Compound, Space group, Case, experiment, Theory, Remark, Result
tetragonal Ti₅SiN₈, I4̄, -, -, GGA-PBE, -, formation energy per atom -1.19 eV atom⁻¹
tetragonal NbScBa₂O₆, I4/mmm, on the lattice of Sr2ScNbO6, -, HSE, -, calculated smallest valence-to-conduction band gap at the same k-point 4.247 eV
orthorhombic Zn₃MgO₄, Pmm2, -, -, GGA-PBE, -, lattice parameter a 3.277 angstrom; lattice constant b 6.537 angstrom; cell length c 4.605 angstrom; crystal density 4.788 g/cc; mean NN distance 1.994 angstrom; shortest O–neighbor distance in the first coordination shell 1.980 angstrom
orthorhombic SnSi₃Ge₄, Amm2, -3% biaxial strain in the (010) plane, -, GGA-PBEsol, -, atomic volume 22.8 Å³ per atom
GaAl2B2N5, R3m, -, -, PET-OMat-S (machine-learned potential), -, Hill shear modulus 110.0 GPa; isotropic Young's modulus in the Voigt–Reuss–Hill (VRH) scheme 283.5 GPa; single-crystal elastic constant C11 335.9 GPa; single-crystal elastic constant C12 187.2 GPa; single-crystal elastic constant C13 97.15 GPa; single-crystal elastic constant C33 591.8 GPa
Zn2ScAl3O8, Cm, -, -, GGA-PBEsol, doubtful: it includes the strain energy of another functional's geometry, formation energy per atom -2.64 eV atom⁻¹
trirutile-type Ta₂MgO₆, -, -, -, GGA-PBEsol, without LO-TO splitting, maximum zone-center phonon frequency (no LO-TO splitting) 878 cm^-1
2H-MoTe2, P63/mmc, at 0.5 GPa, -, rev-vdW-DF2, -, CBM effective mass 0.48 mₑ
monoclinic Sb₄SeS₅, P2₁/m, -, -, GGA-PBEsol, -, calculated electronic band gap 0.99 eV
Mo₃WO₁₂, -, "sheet, +1% uniaxial strain in its plane, at right angles to a shortest lattice vector", -, rev-vdW-DF2, -, calculated electronic band gap 0.00 eV
orthorhombic HgNa₂GeO₄, Pmm2, -, -, MACE-MPA-0 (machine-learned potential), -, lowest q = 0 optical phonon frequency ν_opt (minus sign if imaginary) -320.2 cm^-1
orthorhombic TaPbGe₂, Pmm2, -, -, RPBE, doubtful, mean density of states in a window of roughly ±0.2 eV centred on EF 0.412 states/eV per atom
tetragonal NiO, P4₂/mmc, +1% uniaxial strain along [100], "unstrained NiO (NaCl type, Fm-3m): density 6.8 g/cm³ (pycnometry)", GGA-PBEsol, -, cell length c 4.943 angstrom; crystal density 6.428 g/cc; mean NN distance 1.864 angstrom; shortest Ni–neighbor distance in the first coordination shell 1.862 angstrom; largest Ni–ligand distance in the first coordination shell 1.869 angstrom; mean ε_trans -0.234 %
Sc2InGaN4, Cmmm, -, -, PET-OMat-S (machine-learned potential), -, atomic volume 11.6 Å³ per atom
rhombohedral Al₅P₂As₃, R3m, -1% biaxial strain in the (0001) plane, -, GGA-PBE, -, lowest q = 0 optical phonon frequency ν_opt (minus sign if imaginary) 54.33 cm^-1; average high-frequency dielectric constant 8.884; mean long-wavelength refractive index 2.981; extraordinary minus ordinary refractive index 0.017
monoclinic SiGe₃S₈, C2, -, -, GGA-PBEsol, -, atomic volume 22.6 Å³ per atom
tetragonal SnAl₂BaO₆, P4/mmm, -, -, MACE-MPA-0 (machine-learned potential), -, single-crystal elastic constant C44 28.54 GPa; VRH Poisson's ratio 0.395
tetragonal FeMnMo₄B₄, P4/m, +1% biaxial strain in the (001) plane, -, GGA-PBEsol, -, atomic volume 10.4 Å³ per atom
rhombohedral InBSbAs, R3m, -, -, revPBE, -, atomic volume 22.3 Å³ per atom
hexagonal ZnSiN₂, P6̄m2, -, -, PBE+D3(BJ), without LO-TO splitting, maximum zone-center phonon frequency (no LO-TO splitting) 720 cm^-1
monoclinic NbTiN₂, P2/m, -, -, GGA-PBE, -, atomic volume 10.2 Å³ per atom
tetragonal SnF₂, P4₂/mnm, -, SnF2 (P212121): volume 18.11 Å³/atom (diffraction), GGA-PBE, -, atomic volume 19.7 Å³ per atom
orthorhombic SnGa₄SiO₁₀, Amm2, -, -, GGA-PBEsol, -, CBM effective mass 0.29 mₑ
HfZr2TiN4, Cccm, -, -, optB88-vdW, doubtful: it includes the strain energy of another functional's geometry, formation energy per atom -1.94 eV atom⁻¹